First-principles data

At the PET-OMat-S (machine-learned potential) level, vacancy-ordered double perovskite Rb$_2$SnBr$_6$ shows an average volume per atom of 37.3 Å³ per atom. At the r2SCAN level, Sn$_3$SeTe$_2$ (P$\bar{3}$m1, #164) (+2.4% (0001) biaxial strain) shows a strain energy per atom of 7.487 meV/atom and a mean in-plane stress σ$_∥$ (positive = tensile) of 1.607 GPa. According to non-SCC DFTB (tight binding), orthorhombic tridymite (SiO$_2$) (C222$_1$, #20) (-1% (001) biaxial strain) has an average volume per atom of 13.6 Å³ per atom. Experimentally, unstrained SiO2 (C2221) has a volume of 15.08 Å³/atom (diffraction). At the GFN1-xTB (tight binding) level, TaSi$_3$C$_4$ (P3m1, #156) (under uniaxial strain of -3% in the [11$\bar{2}$0] direction) shows a N(E) within ~0.4 eV of E$_F$ of 0.273 states/eV per atom. At the optB88-vdW level, SrO$_2$ (I4/mmm, #139) (same cell size and shape as BaO$_2$) shows an effective mass of electrons of 0.92 m0. According to PBEsol, A7 Sb has an average volume per atom of 29.9 Å³ per atom. Experimentally, it has a volume of 29.99 Å³/atom (78 K, diffraction). At the MACE-MPA-0 (machine-learned potential) level, ordered Mg$_{0.25}$Zn$_{0.75}$O (Pmm2, #25) shows an average volume per atom of 12.4 Å³ per atom. According to PBE, anatase-type SnO$_2$ (I4$_1$/amd, #141) has a lowest ω$_{opt}$(Γ) (< 0 if imaginary) of 141.6 cm⁻¹.